| Compound | Space group | System | Theory | Remark | Result | measured |
|---|---|---|---|---|---|---|
| wurtzite ZnS | P63mc | started as wurtzite | DFT-PBE | - | total (electronic + ionic) dielectric constant 9 | ZnS (cubic, F-43m): static permittivity = 8 (298 K) |
| Bi8InLiTe14 | P2/m | -1.5% uniaxial deformation along [010] | GFN1-xTB (tight binding) | - | V/N 29 Å³ per atom | - |
| Cu3FeZr2 | R-3m | cell parameters taken from Zr2FePt3 | optB86b-vdW | - | magnetic moment 0.1 μ_B/atom | - |
| Fe2Na3O6Sb | C2/m | - | PBE+U | - | length of lattice vector a 5.531 Å; lattice constant b 9.508 Å; c lattice constant 5.746 Å; lattice angle β of the conventional cell 109.3 ° | a = 5.373, b = 9.298, c = 5.709 Å (298 K, powder X-ray diffraction, on the paper's own axes) |
| iron | Fm-3m | - | DFT-PBEsol | doubtful | V/N 10 Å³ per atom | volume = 11.58 Å³/atom (diffraction) |
| AgCuAl2 | P-6m2 | - | PET-OMat-S (machine-learned potential) | - | minimum optical phonon frequency ω_min at the Γ point (imaginary modes negative) 67.62 cm⁻¹ | - |
| O8PbSn3 | Cmmm | - | revPBE | - | minimum optical phonon frequency ω_min at the Γ point (imaginary modes negative) 12.56 cm⁻¹ | - |
| indium monosulfide | - | nanosheet, uniaxial ΔL/L0 = +0.75% along the in-plane direction orthogonal to a shortest lattice vector | DFT-PBE | - | VBM depth below vacuum 6.3 eV | - |